orthorhombic Hf₂ZrTiO₈ (Cmmm), (010) in-plane biaxial strain of +2.4% | GGA-PBEsol | energy relative to the unstrained cell 22.10 meV/atom | mean in-plane stress, positive in tension 12.12 GPa
hexagonal MgCo₂ (P6₃/mmc), ferromagnetic order | GGA-PBE (remark: doubtful: it includes the strain energy of another functional's geometry) | formation energy 0.04 eV per atom
tetragonal RuAl₂ (I4/mmm) | MACE-MPA-0 (machine-learned potential) (remark: without LO-TO splitting) | highest zone-center phonon 419 cm⁻¹
monoclinic CrTiCP (Pm) | PW91 | density of states within about 0.4 eV of the Fermi level 0.754 states/eV per atom
CdTeMoO₆, two-dimensional crystal, uniaxial strain of +3% in the sheet plane, transverse to the shortest primitive vector, no Poisson relaxation | GGA-PBEsol | calculated band gap 3.21 eV
CoPd2Au2Cu (Pm), -1% biaxial strain in the (001) plane | GGA-PBE | lattice constant a 4.868 Å | lattice constant b 2.767 Å | lattice constant c 6.684 Å | density 13.45 g/cm³ | mean distance to the nearest neighbour 2.631 Å | shortest distance from Pd to its first shell of neighbours 2.575 Å
rhombohedral Fe₂NF (R3̄m) | MACE-MPA-0 (machine-learned potential) (remark: without LO-TO splitting) | highest zone-center phonon 438 cm⁻¹
L11 CoPt, uniaxial [0001] strain of -4.5%, laterally clamped | GGA-PBEsol | density of states within about 0.2 eV of the Fermi level 1.067 states/eV per atom | mean Fermi velocity 3.894 10⁵ m/s | spin polarisation near the Fermi level -60.40 % | largest spin moment on one atom 1.782 μB | uniaxial stress, positive in tension -23.55 GPa; vs experimental value: unstrained CoPt (P4/mmm): ordered moment = 1.7 μB (powder, for Co, neutron diffraction)